Calculated properties

[DFT-PBE] YP (yttrium monophosphide) (Fm-3m, no. 225): DOS within ~0.2 eV of E_F = 0.105 states/eV per atom, isotropically averaged Drude plasma energy = 2.234 eV, bulk resistivity × MFP, directional mean = 65.25 10⁻¹⁶ Ω m²
[DFT-PBEsol] rhombohedral barium titanium oxide (R3m, no. 160), at p = 2.5 GPa: lowest zone-center optical phonon frequency (negative if imaginary) = 160.0 1/cm
[mBJ] KMgH3 (Pm-3m), -1.5% uniaxial strain along [111]: m_e* = 0.45 m₀
[DFT (r2SCAN)] hcp zinc metal (P6_3/mmc, no. 194), uniaxial [11-20] strain of +2.4%: calculated E_g = 0.00 eV [measured: unstrained Zn (P63/mmc): band gap 0 eV (a metal, no gap)]
[MS2] SrMg2Sb2 (P-3m1): calculated E_g = 1.10 eV
[DFT-PBEsol] L12 NbRh3, lattice fixed to that of HfRh3: electron-phonon coupling parameter = 0.267, conduction-electron mean free path at 300 K = 11.43 nm
[DFT (r2SCAN)] rock-salt scandium mononitride (Fm-3m, no. 225), at p = 6 GPa: volume per atom = 11.1 Å^3/atom [measured: ScN (Fm-3m) at ambient pressure: volume 11.39 Å³/atom (diffraction)]
[DFT-PBEsol] KO3Br (R3m, no. 160), (0001) biaxial strain, ε_∥ = +3.6%, ε_⊥ = 0: strain-induced change in total energy = 6.147 meV per atom, average in-plane stress (σ_xx + σ_yy)/2 (tensile > 0) = 1.736 GPa
[PBE0@PBE] B2NP (P-4m2, no. 115), (001) biaxial strain, ε_∥ = -1.5%, ε_⊥ = 0: calculated E_g = 2.68 eV
[PET-OMAD-S (machine-learned potential)] Os (osmium) (P6_3/mmc, no. 194), at p = 3 GPa (remark: without LO-TO splitting): highest optical phonon frequency at Γ = 227 1/cm
[DFT (r2SCAN)] CsCl-type PdMg (Pm-3m): DOS within ~0.2 eV of E_F = 0.408 states/eV per atom, isotropically averaged Drude plasma energy = 7.793 eV, bulk resistivity × MFP, directional mean = 8.085 10⁻¹⁶ Ω m²
[DFT-PBE] MoRuRhAl (P4mm, no. 99), lattice fixed to that of NbRuRhAl: DOS within ~0.2 eV of E_F = 0.813 states/eV per atom, average v_F = 3.522 10⁵ m/s
[DFT-PBEsol] sphalerite zinc(II) selenide: volume per atom = 22.3 Å^3/atom [measured: volume 22.55 Å³/atom (diffraction)]
[vdW-DF-C09] ScMg4 (I4/m, no. 87): calculated E_g = 0.00 eV
[DFT (r2SCAN)] Na2PdH2 (I4/mmm, no. 139): volume per atom = 14.1 Å^3/atom
[PET-MAD-S 1.6+D3(BJ) (machine-learned potential)] cubic indium(III) phosphide (F-43m, no. 216), at p = 3 GPa: volume per atom = 24.3 Å^3/atom [measured: InP (F-43m) at ambient pressure: volume 25.41 Å³/atom (diffraction)]
[MACE-MPA-0 (machine-learned potential)] TaSiC2 (P3m1, no. 156) (remark: without LO-TO splitting): highest optical phonon frequency at Γ = 593 1/cm
[revPBE+D3(BJ)+SOC] Li3Sb (Fm-3m): harmonic mean of the directional hole effective masses = 0.246 m₀
[DFT-PBE] TaW3 (Cmmm, no. 65): formation enthalpy = -0.06 eV atom⁻¹
[GFN1-xTB (tight binding)] InAl2P2As (I-4m2, no. 119): B_0 = 68 GPa
[DFT-PBEsol] NaZnGe (P4/nmm, no. 129), lattice fixed to that of NaAlGe: ρλ along the c-axis = 32.45 10⁻¹⁶ Ω m²
[revPBE+D3(BJ)] hawleyite (cadmium(II) sulfide): formation enthalpy = -0.70 eV atom⁻¹ [measured: formation enthalpy -147.6 kJ/mol (powder, 298 K, oxide melt drop solution calorimetry)]
[PET-OMAD-S (machine-learned potential)] Ni2B (dinickel boride) (I4/mcm, no. 140): Voigt–Reuss–Hill shear modulus = 102.9 GPa, VRH Young's modulus = 273.3 GPa, elastic tensor component C11 = 409.8 GPa, elastic tensor component C12 = 216.2 GPa, elastic tensor component C13 = 187.8 GPa, elastic tensor component C33 = 386.4 GPa
[DFT-PBEsol] CaNi2Si2 (I4/mmm, no. 139): ρ_calc = 4.754 g/cm³, average nearest-neighbor distance = 2.438 Å, a = 3.948 Å, length of lattice vector c = 9.577 Å, avg. NN distance at the Ca site (18 neighbors) = 3.131 Å [measured: a = 3.987, c = 9.672 Å (diffraction)]